DFT results

At the DFT-PBEsol level, Y2ScAlO6 (P-6m2) shows a ΔHf of -3.50 eV/atom.
At the DFT (LDA) level, TaNbN (P31m) (remark: doubtful: it includes the strain energy of another functional's geometry) shows a ΔHf of -1.21 eV/atom.
According to DFT-PBEsol, pyrite-type SiP2 (Pa-3) has a lattice parameter a of 5.691 angstrom, a ρ of 3.245 g/cm^3, an average distance from each atom to its closest neighbor of 2.237 angstrom and a closest atom–atom distance of 2.160 angstrom. In experiments on it, a = 5.707 Å (298 K, diffraction).
According to DFT-PBEsol, Cu_Ag in L12 AgAu3 (1/8 substitution) has a lattice parameter a of 4.062 angstrom, a doped-site bond distance d_avg, averaged over the 12 nearest neighbours of 2.834 angstrom and an atomic volume change ΔΩ/Ω0 of -0.846 %.